When VFePtPd [I-4m2, #119] is calculated with LDA (VWN) (remark: doubtful), the density of states within about 0.2 eV of the Fermi level is 1.027 states/eV per atom, the mean Fermi velocity is 2.491 10⁵ m/s, the spin polarisation near the Fermi level is -63.07 % and the largest spin moment on one atom is 2.495 μB.
When Pt<sub>2</sub>S<sub>2</sub>SeTe [Pm, #6] (+0.75% [010]/[100] shear strain) is calculated with HSE06+D3(BJ), the density of states within about 0.2 eV of the Fermi level is 0.115 states/eV per atom, the energy relative to the unstrained cell is 0.236 meV/atom and the shear stress is 0.508 GPa.
We ran PET-OMat-S (machine-learned potential) on LuInW<sub>2</sub>O<sub>8</sub> [P-3m1, #164] and found that its bulk modulus is 30 GPa.
We ran r2SCAN0 on IrTeBr [P3m1, #156] (using the IrTeCl cell parameters) and found that its calculated band gap is 2.49 eV.
We ran DFT (PBEsol) on MgAgInTe<sub>3</sub> [Cm, #8] and found that its elastic Debye temperature is 162.0 K.
We ran PET-OMat-S (machine-learned potential) on Ba<sub>2</sub>IrNiO<sub>6</sub> [Fm-3m, #225] (remark: without LO-TO splitting) and found that its highest zone-center phonon frequency is 698 cm⁻¹.
When C<sub>3</sub>Ge<sub>2</sub>Si [Imm2, #44] is calculated with r2SCAN meta-GGA (remark: without LO-TO splitting), the highest zone-center phonon frequency is 888 cm⁻¹.
We ran HSE06 hybrid DFT on GeSiO<sub>4</sub> [Cmmm, #65] and found that its calculated band gap is 5.26 eV.
We ran r2SCAN meta-GGA on Hf<sub>2</sub>GaBi<sub>3</sub> [P-4m2, #115] and found that its volume is 24.1 Å³ per atom.
We ran DFT (PBEsol) on NbWSiC3 [P3m1] (+1.6% biaxial strain in the (10-10) plane, other dimensions held) and found that its density of states within about 0.2 eV of the Fermi level is 0.449 states/eV per atom, its energy relative to the unstrained cell is 10.40 meV/atom and its mean in-plane stress, positive in tension is 8.232 GPa.
When Hf<sub>3</sub>TiC<sub>2</sub>N<sub>2</sub> [Pmm2, #25] (using the Hf<sub>3</sub>ZrC<sub>2</sub>N<sub>2</sub> cell parameters) is calculated with LDA+SOC, the density of states within about 0.2 eV of the Fermi level is 0.249 states/eV per atom.
When HgSbP [P3m1, #156] is calculated with optB88-vdW (remark: without LO-TO splitting), the highest zone-center phonon frequency is 336 cm⁻¹.
We ran DFT (PBEsol) on half-Heusler NbRuSb [F-43m, #216] (ε<sub>biax</sub> = -3.6% in the (001) plane, all other strains zero) and found that its calculated band gap is 0.20 eV.
We ran PET-MAD-S 1.6+D3(BJ) (machine-learned potential) on Mg<sub>5</sub>ZnO<sub>6</sub> [P-3m1, #164] (at 5 GPa) and found that its volume is 9.0 Å³ per atom.
We ran PET-OMat-S (machine-learned potential) on NbNiB<sub>4</sub> [Cmmm, #65] and found that its volume is 8.6 Å³ per atom.
We ran DFT-LDA on Co3Si [Fm-3m] and found that its density of states within about 0.2 eV of the Fermi level is 1.835 states/eV per atom, its mean Fermi velocity is 1.666 10⁵ m/s, its spin polarisation near the Fermi level is -73.76 % and its largest spin moment on one atom is 1.365 μB.
When PbCuAgGeS<sub>3</sub>Se [P1, #1] is calculated with DFT (PBEsol), the density is 5.916 g/cm³, the mean distance to the nearest neighbour is 2.343 Å, the lattice constant a is 6.112 Å, the lattice constant b is 6.126 Å, the lattice constant c is 6.149 Å and the mean distance from the Pb site to its 8 nearest neighbours is 3.166 Å.
We ran HSE06 hybrid DFT on Hg<sub>2</sub>GeTe<sub>4</sub> [I-4, #82] (+1.12% [001]/[100] shear strain) and found that its calculated smallest direct gap is 0.836 eV, its energy relative to the unstrained cell is 0.235 meV/atom and its shear stress is 0.202 GPa. As measured, unstrained Hg2GeTe4 (I-4) has a band gap of 0.4 eV (polycrystal, Goldsmid-Sharp estimate from the measured Seebeck maximum).
We ran DFT (PBEsol) on Cs<sub>2</sub>ScAlTe<sub>4</sub> [C2, #5] and found that its calculated band gap is 1.90 eV.
We ran r2SCAN meta-GGA on GeSbTe<sub>3</sub> [R3m, #160] and found that its density of states within about 0.2 eV of the Fermi level is 0.465 states/eV per atom.
We ran optB88-vdW on Ba<sub>2</sub>NiN<sub>2</sub> [Fmmm, #69] and found that its largest spin moment on one atom is 0.839 μB.
When RbIn<sub>4</sub>I<sub>5</sub> [I4/m, #87] (+2.25% isotropic strain within the (001) plane) is calculated with PBE0+SOC (remark: without LO-TO splitting), the highest zone-center phonon frequency is 101 cm⁻¹.
When Ge<sub>4</sub>SSe<sub>3</sub> [R-3m, #166] is calculated with PET-OMat-S (machine-learned potential), the volume is 22.1 Å³ per atom.
We ran PET-OMAD-S (machine-learned potential) on InGa<sub>5</sub>Al<sub>2</sub>P<sub>8</sub> [R3m, #160] and found that its volume is 20.8 Å³ per atom.